We ran TM on the (100) face of FeIr2Rh [#139] (5.7 Å film) and found that its electronic DOS in a window of about ±0.2 eV centered on the Fermi energy is 1.323 states/eV per atom, its spin polarization near the Fermi level is -12.14 % and its largest atomic spin magnetic moment is 3.049 μB. When a neutral Sn-on-Sb antisite defect in a sheet of SnBiSbTe4 (28-atom cell) is calculated with HISS (remark: doubtful: the k-mesh, or the interpolation on it, may be too coarse), the calculated highest occupied to lowest unoccupied eigenvalue gap is 0.034 eV. We ran r2SCAN on Sn substituting for Si (site 1 of 2) in Hf2MoPtSi2 [Pmc21] (1 in 8) and found that its substitutional energy is 1.59 eV. We ran PBEsol on Br-site Se in Y2O2BrI [#99] (1 in 4) and found that its calculated largest eigenvalue gap in the neighborhood of the Fermi level is 2.984 eV and its calculated highest occupied to lowest unoccupied eigenvalue gap is 0.054 eV. We ran PBEsol on Ta2TiSi3C6 [#156] and found that its electronic DOS in a window of about ±0.4 eV centered on the Fermi energy is 0.310 states/eV per atom. We ran r2SCAN on Hf-site Zr (site 2 of 2) in ordered HfAs0.5P0.5 [#160] (1 in 26) and found that its length of lattice vector a is 3.680 Å, its c lattice constant is 19.21 Å, its mean distance between the dopant and its 6 nearest neighbours is 2.690 Å and its atomic volume change ΔΩ/Ω0 is 0.150 %. We ran PBEsol on K-site Sr (site 1 of 2) in K2PbZrSe4 [#10] (1 in 8) and found that its substitutional energy is -0.65 eV. When Ba4AgAuO4F2 [C2/m] is calculated with N12-SX, the calculated band-gap energy is 3.65 eV. When Mo-site Co in MoN (molybdenum mononitride) [#156] (1 in 18) is calculated with r2SCAN, the substitutional energy is 0.57 eV. We ran r²SCAN+rVV10 on Mn-site Ni in V3MnGa2C2 [#156] (1 in 4) and found that its electronic DOS in a window of about ±0.4 eV centered on the Fermi energy is 0.427 states/eV per atom, its spin polarization near the Fermi level is -11.98 %, its M_tot per cell is 7.742 μB and its largest atomic spin magnetic moment is 2.618 μB. When Ba4Au3Zn [#25] is calculated with HSE06, the electronic DOS in a window of about ±0.4 eV centered on the Fermi energy is 0.641 states/eV per atom. We ran OFR2 on the neutral Mg vacancy in MgHf3N4 [#221] (32-atom cell) (remark: doubtful) and found that its electronic DOS in a window of about ±0.4 eV centered on the Fermi energy is 0.125 states/eV per atom. We ran DD-PBE0 on vanadium-site Ga in MgVO3 [#63] (1 in 6) and found that its calculated largest eigenvalue gap in the neighborhood of the Fermi level is 2.567 eV, its calculated highest occupied to lowest unoccupied eigenvalue gap is 0.952 eV, its M_tot per cell is 4 μB and its largest atomic spin magnetic moment is 0.792 μB. When In-site Fe (site 5 of 6) in ordered InP0.625As0.375 [#8] (1 in 16) is calculated with DD-r²SCANH, the M_tot per cell is 5 μB and the largest atomic spin magnetic moment is 3.710 μB. We ran TM on Sb substituting for Te (4-fold site) in Cr4VTe8 [P-3m1] (1 in 16) (remark: doubtful: it includes the strain energy of another functional's geometry) and found that its substitutional energy is 0.74 eV. We ran r2SCAN on Hf6Nb12Al11Hg [#38] and found that its electronic DOS in a window of about ±0.4 eV centered on the Fermi energy is 0.666 states/eV per atom. Experiment gives undoped In0.8Ga0.2P (alloy, F-43m) a band gap of 1.54 eV (single crystal, 300 K, direct, absorption). When a neutral P-on-In antisite defect in ordered In0.8Ga0.2P [#82] (30-atom cell) is calculated with DD-r²SCANH, the calculated largest eigenvalue gap in the neighborhood of the Fermi level is 0.966 eV and the calculated highest occupied to lowest unoccupied eigenvalue gap is 0.966 eV. When Ni5GeAs [#123] is calculated with MS-PBEl, the electronic DOS in a window of about ±0.4 eV centered on the Fermi energy is 0.543 states/eV per atom. We ran SG4 on the (010) face of V5Ru6Zn [#65] (18.9 Å film) (remark: doubtful: it includes the strain energy of another functional's geometry) and found that its surface energy σ is 3.07 J/m^2. Measurements on TlSbTe2 (R-3m) find a volume of 32.93 Å³/atom (diffraction). We ran SOGGA on TlSbTe2 [C2/m] and found that its volume is 31.7 Å³/atom. When the (110) face of TaPt [#129] (11.8 Å film) is calculated with r2SCAN, the average nearest-neighbor distance is 2.633 Å, the extent of the slab's atomic coordinates along the surface normal is 9.491 Å and the minimum distance between any two atoms is 2.595 Å. When a neutral F vacancy in Fr3IrF6 [Fm-3m] (30-atom cell) is calculated with RS-DDH, the calculated highest occupied to lowest unoccupied eigenvalue gap is 4.303 eV and the M_tot per cell is 1 μB. We ran r2SCAN on Sc-site Hf in ScMnAsO [#129] (1 in 8) (remark: doubtful: it includes the strain energy of another functional's geometry) and found that its substitutional energy is 0.47 eV. When Ir-site Pd (14-fold site) in Zr3Ir4 [#148] (1 in 16) is calculated with HSE06 (remark: doubtful: it includes the strain energy of another functional's geometry), the substitutional energy is -0.42 eV.